At the DFT (PBEsol) level, Cr3B2 [P4/mbm] shows a volume per atom of 8.7 Å³ per atom.
At the DFT (r2SCAN) level, InAlN2 [Pna2_1] shows a volume per atom of 12.7 Å³ per atom.
Measurements on PbBr2 (Pnma) find a volume of 30.34 Å³/atom (diffraction). At the r²SCAN+rVV10 level, PbBr2 [P-3m1] shows a volume per atom of 35.2 Å³ per atom.
According to r²SCAN+rVV10, La2MgTe4 [I-42d] has a volume per atom of 31.4 Å³ per atom.
According to DFT (r2SCAN), K2TeSe3 [P2_1/c] has a volume per atom of 36.3 Å³ per atom.
Measurements on PrPdSn (Pnma) find a volume of 23.26 Å³/atom (diffraction). At the DFT (r2SCAN) level, PrPdSn [Pnma] shows a volume per atom of 23.9 Å³ per atom.
At the DFT (r2SCAN) level, ZrNb3C4 [R-3m] shows a volume per atom of 11.7 Å³ per atom.
At the DFT (r2SCAN) level, Cd2TiO4 [Pbam] shows a volume per atom of 11.9 Å³ per atom.
At the DFT (r2SCAN) level, Tm3Pt4 [R-3] shows a volume per atom of 19.5 Å³ per atom.
At the DFT (r2SCAN) level, Ca3Pd7Si4 [C2/m] shows a volume per atom of 17.1 Å³ per atom.
At the DFT (r2SCAN) level, Mn2RhTe6 [P21/c] shows a volume per atom of 25.8 Å³ per atom.
At the DFT (r2SCAN) level, In7Ga8Al16MoO48 [C2] shows a volume per atom of 11.6 Å³ per atom.
According to hybrid DFT (HSE06), Li2ZnSnO4 [P2/m] has a volume per atom of 9.9 Å³ per atom.
According to B3LYP, antifluorite dimagnesium germanide has a volume per atom of 21.9 Å³ per atom.
At the DFT (r2SCAN) level, Mg5Pd6Bi [Cmmm] shows a volume per atom of 16.6 Å³ per atom.
At the HSE06+D3 level, Ag2BeSiTe4 [I-4] shows a volume per atom of 26.5 Å³ per atom.